{"formula": "trigonal Mg3Sb2", "case": "+1.6% [0001] uniaxial strain", "xc": "r2SCAN+SOC", "computed smallest direct gap [eV]": 1.751}
{"formula": "VCl3", "sg": "R-3", "case": "at 2 GPa", "xc": "PBE+D3(BJ)", "lattice constant a [Å]": 5.821, "lattice constant c [Å]": 16.60, "density [g/cm³]": 3.217, "mean distance to the nearest neighbour [Å]": 2.352, "shortest distance from V to its first shell of neighbours [Å]": 2.352, "longest distance from V to its first shell of neighbours [Å]": 2.354, "lab value": "VCl3 (R-3) at ambient pressure: a = 6.045, c = 17.45 Å (X-ray diffraction), density 2.82 g/cm³ (293 K, pyknometry)"}
{"formula": "ZnSiN2", "sg": "No. 187", "xc": "DFT-LDA", "volume [Å³ per atom]": 11.4}
{"formula": "ScGeBi3S7", "sg": "P3m1", "xc": "rev-vdW-DF2", "volume [Å³ per atom]": 24.1}
{"formula": "YLuSe2F2", "sg": "No. 166", "case": "-0.8% biaxial strain parallel to (0001)", "xc": "r2SCAN+D3(BJ)", "computed band gap [eV]": 2.05}
{"formula": "LiEu4B3N6", "sg": "No. 229", "xc": "PBE+U", "largest spin moment on one atom [μB]": 6.720}
{"formula": "Ga3V3N8", "sg": "No. 174", "case": "+1.5% [0001] uniaxial strain", "xc": "AM05", "remark": "doubtful: the gap is so narrow that the bands may be crossed or inverted", "computed band gap [eV]": 0.12}
{"formula": "Ho6Ni2Sn", "sg": "No. 71", "xc": "GGA-PBE", "lattice constant a [Å]": 9.228, "lattice constant b [Å]": 9.646, "lattice constant c [Å]": 10.12}
{"formula": "BiMnTe3", "sg": "No. 12", "xc": "optB88-vdW", "density of states within about 0.2 eV of the Fermi level [states/eV per atom]": 0.228, "largest spin moment on one atom [μB]": 3.381}
{"formula": "CaZrO2I2", "sg": "No. 99", "case": "at 1 GPa", "xc": "DFT-LDA", "remark": "doubtful", "hole mass (harmonic mean over directions) [m_e]": 0.656}
{"formula": "AuCrO2", "sg": "No. 12", "xc": "GGA-PBEsol", "volume [Å³ per atom]": 11.6}
{"formula": "B1 CsF", "xc": "DFT-LDA", "mean electronic relative permittivity": 2.534, "long-wavelength refractive index (mean over directions)": 1.592, "birefringence (extraordinary less ordinary index)": 0.000, "lab value": "electronic permittivity 2.16, refractive index 1.477 (cubic, single crystal, at 589 nm, 298 K)"}
{"formula": "TiWO5", "sg": "No. 9", "xc": "vdW-DF", "formation energy [eV per atom]": -2.71}
{"formula": "Al4AsSb3", "sg": "Cm", "case": "+1.5% biaxial strain in the (010) plane", "xc": "GGA-PBEsol", "hole mass (harmonic mean over directions) [m_e]": 0.169, "energy relative to the unstrained cell [meV/atom]": 4.363, "mean in-plane stress, positive in tension [GPa]": 1.700}
{"formula": "OsSnSe", "sg": "Pmn21", "case": "on the lattice of OsSnS", "xc": "GGA-PBEsol", "mean distance to the nearest neighbour [Å]": 2.446, "mean distance from the Se site to its 4 nearest neighbours [Å]": 2.464}
{"formula": "AlGaO3", "sg": "No. 161", "xc": "r2SCAN meta-GGA", "mean electron effective mass [electron masses]": 0.35}
{"formula": "SnSi5C3Ge3", "sg": "P3m1", "case": "-0.5% uniaxial strain along [0001]", "xc": "WC", "density of states within about 0.4 eV of the Fermi level [states/eV per atom]": 0.124}
{"formula": "PdNi6", "sg": "No. 71", "xc": "PET-OMat-S (machine-learned potential)", "shear modulus (Hill average) [GPa]": 81.80, "Young's modulus (Hill average) [GPa]": 215.3, "Poisson's ratio (Hill average)": 0.316, "longitudinal speed of sound in a polycrystal [km/s]": 5.665, "transverse speed of sound in a polycrystal [km/s]": 2.939, "elastic Debye temperature [K]": 434.1}
{"formula": "Mn2NF", "sg": "No. 166", "xc": "revPBE", "remark": "not the ground state; doubtful: it includes the strain energy of another functional's geometry", "formation energy [eV per atom]": -0.56}
{"formula": "ordered Mo0.5W0.5S2", "sg": "No. 187", "xc": "DFT-LDA", "volume [Å³ per atom]": 17.1}
{"formula": "AuAg", "sg": "R-3m", "case": "started as CuPt type", "xc": "SCAN", "remark": "doubtful: it includes the strain energy of another functional's geometry", "energy relative to the R-3m structure [meV/atom]": -24.26}
{"formula": "ZrSiO4", "sg": "No. 12", "xc": "GGA-PBEsol", "volume [Å³ per atom]": 12.1, "lab value": "ZrSiO4 (I41/amd): volume 10.99 Å³/atom (diffraction)"}
{"formula": "Ca5Ga2As6", "sg": "No. 55", "case": "at 1 GPa", "xc": "r2SCAN meta-GGA", "computed band gap [eV]": 0.38}
{"formula": "ordered Hf0.5Zr0.5WNb", "sg": "No. 44", "case": "constrained to the HfZrW2Mo2 lattice", "xc": "GGA-PBEsol", "computed band gap [eV]": 0.00}
{"formula": "YFeO3", "sg": "No. 194", "case": "+4.5% biaxial strain parallel to (0001), zero out-of-plane strain", "xc": "DFT-LDA", "remark": "not the ground state; doubtful", "energy relative to the unstrained cell [meV/atom]": 41.74, "mean in-plane stress, positive in tension [GPa]": 12.23}
{"formula": "ZrSnS2Se2", "case": "nanosheet, in-plane strain: +3%, biaxial", "xc": "GGA-PBEsol", "electron affinity [eV]": 5.81}
{"formula": "ScGe2SbSe5", "sg": "P3m1", "xc": "DFT-LDA", "remark": "doubtful: it includes the strain energy of another functional's geometry", "formation energy [eV per atom]": -0.59}
{"formula": "ordered Ta1.5Nb0.5O5", "sg": "No. 25", "xc": "GGA-PBEsol", "mean electron effective mass [electron masses]": 0.55}
{"formula": "antifluorite Mg2Pb", "xc": "DFT-LDA", "volume [Å³ per atom]": 25.6, "lab value": "volume 26.62 Å³/atom (diffraction)"}
{"formula": "W2Co3Ag", "sg": "No. 166", "xc": "EAM (force field)", "volume [Å³ per atom]": 14.0}
{"formula": "ordered Ba0.5Sr0.5TiO3", "sg": "No. 123", "case": "+2.4% biaxial strain parallel to (100)", "xc": "GGA-PBEsol", "volume [Å³ per atom]": 12.6}
{"formula": "CuPt7", "sg": "Fm-3m", "case": "-1% uniaxial strain along [110]", "xc": "GFN1-xTB (tight binding)", "volume [Å³ per atom]": 16.8, "lab value": "unstrained CuPt7 (Fm-3m): volume 14.77 Å³/atom (diffraction)"}